Simulation summary

At the r2SCAN+U level, cubic Cl6Cu4SeV [#216] shows a net magnetization of 0.1 μ_B/atom.

At the r2SCAN level, tetragonal H4MgNa2 [#139] shows a high-frequency dielectric constant ε_∞ (r2SCAN) of 3.09.

At the DD-r2SCANH with spin-orbit coupling level, Pb2GaSbO6 [Fm-3m] shows a calculated band-gap energy of 3.0 eV.

At the HSE06 level, monoclinic AgF4In [#14] shows a calculated band-gap energy of 2.7 eV.

According to r2SCAN, rhombohedral O8W3Zn2 [#160] has a net magnetization of 0.0 μ_B/atom.

At the vdW-DF3-opt2 level, rhombohedral Bi2GeTe4 [#166] shows a mean atomic volume of 32 Å³ per atom. Experiment gives it a volume of 29.61 Å³/atom (diffraction).

According to r2SCAN+rVV10, AgSnSe2 [R-3m] has a calculated band-gap energy of 0.0 eV.

At the r2SCAN level, tetragonal BeMg2P2 [#142] shows a net magnetization of 0.0 μ_B/atom.

At the r2SCAN level, orthorhombic F6LaLu [#31] shows a mean atomic volume of 13 Å³ per atom.

At the r2SCAN+rVV10 fit to orders, Monte Carlo level, rhombohedral Cl3Cr [#148] (transition: Curie) shows a T_C (energy-mapping method) of 26 K. Experiment gives Cl3Cr (phase not stated) a Curie temperature of 13 K (monolayer).

According to r2SCAN, monoclinic BCo4P3 [#6] has a mean atomic volume of 10 Å³ per atom.

At the r2SCAN level, Y2UO5 [R-3m] shows a calculated band-gap energy of 0.3 eV.